Formula & Symmetry & Case & Method & Result & lab value \\
\hline
GeRu₂Zn & P4/mmm & - & r2SCAN & a 2.995 angstrom; lattice parameter c 6.026 angstrom; ρ_calc 10.45 g/cc; average nearest-neighbor distance 2.576 angstrom; shortest interatomic distance d_min 2.553 angstrom & - \\
Bi₂Ge₃Te₆ & Cm & - & rVV10 & a 7.523 angstrom; unit-cell edge length b 4.346 angstrom; lattice parameter c 21.93 angstrom & - \\
CNNb₂ & Pm & B atom occupying a C lattice site (B_C) (site 1 of 4), x_B = 12.5% & r2SCAN & a 6.304 angstrom; unit-cell edge length b 3.154 angstrom; lattice parameter c 8.945 angstrom; mean dopant-site bond length (CN = 6) 2.257 angstrom; change in cell volume per atom 0.529 % & - \\
Te & - & (100) film, about 11 Å thick & PBEsol & a 3.143 angstrom; unit-cell edge length b 4.460 angstrom; average nearest-neighbor distance 3.058 angstrom; separation of the outermost nuclei along the surface normal 8.551 angstrom & - \\
HfSSe & P3m1 & - & PBE+D3(BJ) & a 3.660 angstrom; lattice parameter c 5.913 angstrom; ρ_calc 7.009 g/cc; average nearest-neighbor distance 2.583 angstrom; average interlayer distance d 5.913 angstrom & - \\
NbO₄V & Pmn2₁ & - & LDA & a 2.914 angstrom; unit-cell edge length b 9.303 angstrom; lattice parameter c 4.633 angstrom; ρ_calc 5.496 g/cc; average nearest-neighbor distance 1.922 angstrom; mean nearest-neighbour (NN) distance of niobium for a coordination number of 6 1.998 angstrom & - \\
NbO₈TaY₂ & C2 & - & r2SCAN & a 7.028 angstrom; unit-cell edge length b 10.98 angstrom; lattice parameter c 5.079 angstrom & - \\
Cu2NF & P-4m2 & O substituting for F, 25% O & r2SCAN & a 2.882 angstrom; lattice parameter c 5.415 angstrom; mean dopant-site bond length (CN = 4) 2.024 angstrom; change in cell volume per atom -3.091 % & - \\
AsGa₃PSb & Imm2 & - & PBEsol & a 4.057 angstrom; unit-cell edge length b 4.058 angstrom; lattice parameter c 17.20 angstrom & - \\
GeSi₃TaTi₃ & Pmm2 & Zr atom occupying a Ti lattice site (Zr_Ti) (site 2 of 3), -1.2% biaxial strain in the (001) plane (indexed on the ordered cell), 8.33% Zr doping & PBEsol & a 3.533 angstrom; unit-cell edge length b 4.367 angstrom; lattice parameter c 7.662 angstrom; mean dopant-site bond length (CN = 12) 2.825 angstrom; change in cell volume per atom 0.716 % & - \\
Fe₂Ni₃PdRu₂ & P4mm & - & PBE & a 2.595 angstrom; lattice parameter c 14.88 angstrom & - \\
Cd₂MgS₄Zn & P3m1 & Sb atom occupying a Zn lattice site (Sb_Zn), site fraction 1/4 & PBEsol & a 4.067 angstrom; lattice parameter c 13.08 angstrom; mean dopant-site bond length (CN = 4) 2.728 angstrom; change in cell volume per atom 2.671 % & - \\
Al5As4Sb & R3m & - & PBEsol & a 4.087 angstrom; lattice parameter c 50.08 angstrom & - \\
F₄HgMg & Cmmm & in-plane biaxial strain of -0.8%, (100)-oriented, i.e. {110} in the tetragonal setting & PBE & a 7.213 angstrom; unit-cell edge length b 7.246 angstrom; lattice parameter c 3.274 angstrom & - \\
silica (SiO₂) & P1 & Ga atom occupying a Si lattice site (Ga_Si) (site 4 of 4), site fraction 1/8 & PBE & a 5.060 angstrom; unit-cell edge length b 7.248 angstrom; lattice parameter c 7.256 angstrom; mean dopant-site bond length (CN = 4) 1.844 angstrom; change in cell volume per atom 2.569 % & - \\
Ga₂ScSi₂Ta & C2 & - & PBE & a 5.084 angstrom; unit-cell edge length b 8.661 angstrom; lattice parameter c 5.147 angstrom; ρ_calc 7.007 g/cc; average nearest-neighbor distance 2.684 angstrom; mean nearest-neighbour (NN) distance of gallium for a coordination number of 10 2.829 angstrom & - \\
In5AlP5As & P3m1 & - & PBEsol & a 4.132 angstrom; lattice parameter c 20.25 angstrom & - \\
TiGeSi & Fdd2 & - & PBEsol & a 4.883 angstrom; unit-cell edge length b 8.630 angstrom; lattice parameter c 8.353 angstrom; ρ_calc 5.607 g/cc; average nearest-neighbor distance 2.572 angstrom; shortest interatomic distance d_min 2.571 angstrom & - \\
O₆SnSr₂Zr & I4/m & Sc atom occupying a Sr lattice site (Sc_Sr), site fraction 1/6 & PBEsol & a 5.677 angstrom; lattice parameter c 8.254 angstrom; change in cell volume per atom -1.531 % & - \\
zirconium diselenide (ZrSe₂) & P-3m1 & Lu atom occupying a Zr lattice site (Lu_Zr), +0.75% equibiaxial strain parallel to (0001), Lu doping level 25% & PBE+D3(BJ) & a 3.768 angstrom; lattice parameter c 5.983 angstrom; mean dopant-site bond length (CN = 6) 2.753 angstrom; change in cell volume per atom -0.576 % & - \\
B2NP & Cm & Zn substituting for B (site 4 of 6), 5.56% Zn & PBEsol & a 11.40 angstrom; unit-cell edge length b 2.833 angstrom; lattice parameter c 7.021 angstrom; average distance from the dopant site to its nearest neighbor 1.908 angstrom; change in cell volume per atom 8.207 % & - \\
cubic perovskite strontium zirconate & - & - & PBE & a 4.172 angstrom; ρ_calc 5.187 g/cc; average nearest-neighbor distance 2.259 angstrom; mean nearest-neighbour (NN) distance of strontium for a coordination number of 12 2.950 angstrom & a = 4.154 Å (cubic perovskite), density 5.48 g/cm³ (cubic perovskite, pycnometry) \\
Ti3NbAl2C2 & P3m1 & - & LDA & a 3.024 angstrom; lattice parameter c 13.64 angstrom & - \\
tribarium silicate (Ba₃SiO₅) & I4/mcm & - & PBEsol & a 7.276 angstrom; lattice parameter c 11.27 angstrom; ρ_calc 5.792 g/cc; average nearest-neighbor distance 2.120 angstrom; mean nearest-neighbour (NN) distance of silicon for a coordination number of 4 1.651 angstrom & a = 7.302, c = 11.218 Å (diffraction) \\